Computed values

DD-r2SCANH predicts that orthorhombic Li₃TaO₄ [#31] (at 5 GPa) has a calculated band gap of 6.89 eV. As measured, Li3TaO4 (alloy, Fm-3m) at ambient pressure has a band gap of 4.65 eV.
DFT-PBEsol gives orthorhombic SrCrO₄ [#62] an onset energy of strong light absorption (abs. coeff. 10/μm) of 2.805 eV, a spectral reflectance at 589 nm of 19.28 %, a real part of the complex refractive index at 589 nm of 2.566, an extinction coefficient at 589 nm of 0.000, a real part of the complex refractive index at 193 nm of 2.120 and an extinction coefficient at 193 nm of 1.613. Experimentally, SrCrO4 (P21/c) has a refractive index of 2.01.
DFT-PBEsol predicts that tetragonal CaMnAsH [#129] (at 5 GPa) has a relative change in volume ΔV/V_0 of -6.220 %.
rVV10 predicts that triclinic C₁₀H₆Cl₂N₂S₂ [#2] (at 3 GPa) has a m_e* of 0.73 m0.
DFT-PBEsol predicts that tetragonal CuCd₂GaTe₄ [#121] has an elastic modulus C33 of 66.86 GPa, an elastic modulus C44 of 25.56 GPa, an isotropic Poisson ratio (VRH) of 0.327, a polycrystalline longitudinal sound velocity of 3.519 km s⁻¹, a speed of sound (shear waves, polycrystal) of 1.784 km s⁻¹ and a θ_D from the mean sound velocity of 191.3 K.
DFT-PBEsol predicts that trigonal Nb₄Mo₃Co₂ [#164] has a lowest q = 0 optical phonon frequency ν_opt (minus sign if imaginary) of 104.7 1/cm.
DFT-PBEsol gives rhombohedral Cd₆Co [#148] a bulk modulus K of 80 GPa.
PBEsol+SOC predicts that MnGeF4 [R-3m] has a largest local magnetic moment (spin contribution) of 4.583 Bohr magnetons and a highest atom-resolved orbital moment m_L in absolute value of 0.000 Bohr magnetons.